Simulation summary

* tetragonal Ga4Ba9 [I4/m]: HISS calculated E_gap 0.00 eV
* trigonal Pt3Zr2Se10 [P-3m1], substitutional Sb on the Se site (site 4 of 5), 1 in 30: r2SCAN+rVV10 substitution energy 2.40 eV
* tetragonal RhCoBaGe2 [I-4m2], (100) face, 8.1 Å film: optPBE-vdW density of states within about 0.2 eV of the Fermi energy 0.637 states/eV per atom
* monoclinic ZnPt2Si2 [C2/m]: HISS density of states within about 0.4 eV of the Fermi energy 0.193 states/eV per atom
* Pb4S2SeTe [P-1], neutral Li interstitial, 32-atom cell, from the pure elements: GGA-PBEsol defect formation energy -0.46 eV
* monoclinic NiPd3Fe4 [C2/m], (010) face, 6.8 Å film: SevenNet-0 (machine-learned potential) γ_surf 1.91 J/m^2
* cubic Cu4PtLa [F-43m], neutral Cu monovacancy, 24-atom cell, from the pure elements: GGA-PBEsol defect formation energy 0.73 eV
* orthorhombic Nb2TaN3 [Imm2], substitutional W on the Nb site (site 2 of 2), 1 in 8: r²SCAN density of states within about 0.4 eV of the Fermi energy 0.100 states/eV per atom
* rhombohedral Ni7Pt2Ca3 [R-3m], neutral antisite Ni on the Pt sublattice, 36-atom cell: HSE (remark: doubtful) M_tot per cell 10.75 μB
* cubic GaCuGe [F-43m], (110) face, 4.1 Å film: LDA (remark: doubtful: it includes the strain energy of another functional's geometry) γ_surf 1.02 J/m^2
* monoclinic AlGa5As3Sb3 [Cm], substitutional Te on the As site (site 3 of 3), 1 in 9: r²SCAN cell parameter a 13.95 angstrom, cell length b 4.228 angstrom, unit-cell parameter c 11.88 angstrom, average distance from the dopant site to its 4 nearest neighbors 2.723 angstrom, relative change in mean atomic volume 2.388 %
* orthorhombic TiSi [Cmmm]: r²SCAN density of states within about 0.4 eV of the Fermi energy 0.546 states/eV per atom
* monoclinic ordered FeTe1.5Se0.5 [Pm], neutral antisite Se on the Te sublattice (site 2 of 3), 24-atom cell, from the pure elements: r2SCAN+rVV10 defect formation energy -0.30 eV
* Co6PdNi [P3m1], (11-20) surface, 6.3 Å film: BEEF-vdW (remark: doubtful: it includes the strain energy of another functional's geometry) γ_surf 2.14 J/m^2
* monoclinic LaCa2SbO6 [P2_1/c]: HISS+SOC calculated lowest direct band-gap energy E_dir 6.735 eV
* tetragonal ordered Mg0.25Hg0.5Zn0.25Te [P-4m2]: MACE-MPA-0 (machine-learned potential) volume 34.6 A^3/atom
* ordered PtS0.75Se1.25, 2D sheet: GGA-PBEsol (remark: doubtful) E_vac − E_CBM 4.36 eV
* TaNb2W3 [P4/mmm]: GGA-PBEsol density of states within about 0.2 eV of the Fermi energy 0.659 states/eV per atom
* orthorhombic Zn6CaSr5 [Cmmm], (100) face, 8.0 Å film: r2SCAN+SOC density of states within about 0.2 eV of the Fermi energy 0.852 states/eV per atom
* KTiO6I [P312]: r²SCAN crystal density 3.756 g/cm^3, average nearest-neighbor distance 1.989 angstrom, mean bond length at the K site for 6-fold coordination 2.748 angstrom
* tetragonal MoVO5 [P4/n]: rVV10 density of states within about 0.4 eV of the Fermi energy 0.123 states/eV per atom, spin polarisation of the electronic states near the Fermi level 44.85 %, largest single-site spin moment (m_max) 0.643 μB; vs measured: ordered moment 0.41 μB (for V, 2 K, neutron powder diffraction)
* Ta5Pd [P4/mmm]: r²SCAN volume 17.5 A^3/atom
* monoclinic AgLaBaS3 [P2_1/m], (010) face, 4.2 Å film: vdW-DF2 E_vac − E_VBM 4.67 eV
* monoclinic Nb4Zr3N7 [Cm], neutral Nb monovacancy (site 1 of 4), 42-atom cell, from the pure elements: vdW-DF3-opt2 (remark: doubtful: it includes the strain energy of another functional's geometry) defect formation energy 1.15 eV
* delta-Al3Pd2 [P-3m1], substitutional Li on the Al site (11-fold site), 1 in 18: r²SCAN cell parameter a 4.208 angstrom, unit-cell parameter c 5.185 angstrom, average distance from the dopant site to its 11 nearest neighbors 2.800 angstrom, relative change in mean atomic volume 0.086 %
* monoclinic Zr5HfP6 [C2/m]: HISS density of states within about 0.4 eV of the Fermi energy 0.412 states/eV per atom
* BaSrCl4 [R-3m]: BLYP (remark: doubtful: it includes the strain energy of another functional's geometry) formation energy -2.65 eV per atom
* orthorhombic AlCr4B6 [Cmmm]: MS0 density of states within about 0.4 eV of the Fermi energy 0.350 states/eV per atom
* hexagonal Co2La [P6/mmm], (11-20) face, 9.7 Å film: HSE calculated E_gap 0.00 eV
* vacancy-ordered double perovskite Cs2TeCl6, (111) face, 12.0 Å film: GGA-PBEsol E_vac − E_CBM 3.38 eV
* tetragonal Al4Ag2Ni [I4mm], (100) face, 5.7 Å film: GGA-PBEsol (remark: doubtful: the cells may differ in a second way, such as a distortion that only some of them made, so their differences needn't come from the stated change) distance between the top and bottom atomic planes of the slab 5.253 angstrom
* rhombohedral ordered Hf0.25Zr0.75SeH2 [R3m]: WC volume 12.0 A^3/atom